According to CHGNet 0.3.0 (machine-learned potential), cubic Bi$_3$Ba$_4$ [I-43d, no. 220] (+1.5% biaxial strain in the (111) plane, other dimensions held) has an E(ε) − E(0) of 2.432 meV atom⁻¹ and a mean in-plane stress (negative in compression) of 0.547 GPa.
At the r2SCAN level, monoclinic W$_2$SiGe [C2/m, no. 12] shows a cell volume per atom of 14.9 A^3/atom.
According to r2SCAN, hexagonal Si$_3$C$_2$Ge [P6$_3$mc, no. 186] (remark: doubtful: it includes the strain energy of another functional's geometry) has a ΔE$_f$ of 0.16 eV per atom.
According to LDA, a sheet of BiSbSe3 has a calculated minimum direct band gap of 1.008 eV.
At the HSE06@PBE level, GaAlAsSb [R3m] (+2% uniaxial strain along [0001], other dimensions held) shows a calculated minimum direct band gap of 0.899 eV.
According to PET-MAD-S 1.6 (machine-learned potential), WMo2N3 [Cmc21] (at 7.5 GPa) has a cell volume per atom of 9.8 A^3/atom.
At the r2SCAN+rVV10 level, trigonal Ga$_2$SeS [P3m1, no. 156] (-1.5% biaxial strain in the (0001) plane) shows an electron band mass of 0.54 mₑ.
At the MACE-MPA-0 (machine-learned potential) level, sudburyite (PdSb) [P6$_3$/mmc, no. 194] (+4.5% biaxial strain in the (10-10) plane, other dimensions held) shows an E(ε) − E(0) of 48.80 meV atom⁻¹ and a mean in-plane stress (negative in compression) of 7.351 GPa.
Experimentally, unstrained SiC (3-layer polytype, F-43m) has a highest zone-centre phonon of 795 cm⁻¹ (Raman). According to GFN1-xTB (tight binding), 2H-SiC [P63mc] (+2.4% biaxial strain in the (10-10) plane, other dimensions held) (remark: without LO-TO splitting) has a highest phonon wavenumber at q = 0 (without LO–TO splitting) of 655 cm⁻¹.
At the PBEsol level, Mg4Se3Te [P3m1] (+1.6% uniaxial strain along [1-100]) shows a calculated electronic band gap of 1.55 eV.
Experiment gives Cs6OCl4 (R-3c) a = 13.247, c = 16.58 Å (diffraction). At the PBE level, rhombohedral Cs$_6$OCl$_4$ [R-3c, no. 167] shows an a-axis length of 13.58 angstrom, a unit-cell parameter c of 16.95 angstrom, a crystallographic density D$_x$ of 3.516 g cm⁻³, an average nearest-neighbor distance of 3.135 angstrom, a shortest Cl–neighbor distance in the first coordination shell of 3.474 angstrom and a d$_{max}$ from Cl to its first coordination shell of 3.905 angstrom.
According to PET-OMAD-S (machine-learned potential), cubic Hf$_3$N$_4$ [I-43d, no. 220] has a ΔE$_f$ of -1.56 eV per atom.
At the PET-OMat-S (machine-learned potential) level, zinc blende SiGe shows a modulus of rigidity (Hill average) of 53.28 GPa, a Young's modulus E in the Hill approximation of 128.3 GPa, a C$_{11}$ of 124.9 GPa, a C$_{12}$ of 46.11 GPa and a C$_{44}$ of 65.21 GPa.
At the LDA level, trigonal SnAsBr [P3m1, no. 156] shows a lowest optical phonon frequency at Γ (imaginary shown as negative) of 41.46 cm⁻¹.
At the revPBE level, monoclinic GeSi$_3$O$_8$ [C2/m, no. 12] (+2% biaxial strain in the (010) plane) shows a calculated electronic band gap of 3.87 eV.
According to rigid-ion Morse (force field), monoclinic Ti$_2$SrBaO$_6$ [Pm, no. 6] (remark: doubtful) has a cell volume per atom of 12.4 A^3/atom.
At the PET-OMat-S (machine-learned potential) level, Ti6NiZn [Pm-3] shows a ΔE$_f$ of -0.14 eV per atom.
According to PET-OMat-S (machine-learned potential), tetragonal ZnAgMn$_2$ [P4/mmm, no. 123] (remark: not the ground state; without LO-TO splitting) has a highest phonon wavenumber at q = 0 (without LO–TO splitting) of 210 cm⁻¹.
According to PET-OMat-S (machine-learned potential), tetragonal NiCoFe$_2$ [P4/mmm, no. 123] (+1% uniaxial strain along [001]) has an E(ε) − E(0) of 0.397 meV atom⁻¹ and a uniaxial normal stress (compression negative) of 1.062 GPa.
At the PBEsol level, rhombohedral In$_7$Te$_{10}$ [R32, no. 155] (-1.2% biaxial strain in the (11-20) plane) shows a calculated electronic band gap of 0.83 eV.
At the PBEsol level, rhombohedral NbTaNa$_2$O$_6$ [R-3, no. 148] shows a cell volume per atom of 11.9 A^3/atom.
According to PBE, tetragonal BiYO$_2$Te [I4mm, no. 107] has a reciprocal of the direction-averaged inverse hole effective mass of 0.376 mₑ.
At the r2SCAN level, tetragonal Ti$_2$PbBa$_3$O$_9$ [P4mm, no. 99] (at 15 GPa) shows a reciprocal of the direction-averaged inverse hole effective mass of 0.511 mₑ.
At the PBEsol+D3(BJ) level, Be4SeS3 [P-43m] shows a reciprocal of the direction-averaged inverse hole effective mass of 0.415 mₑ.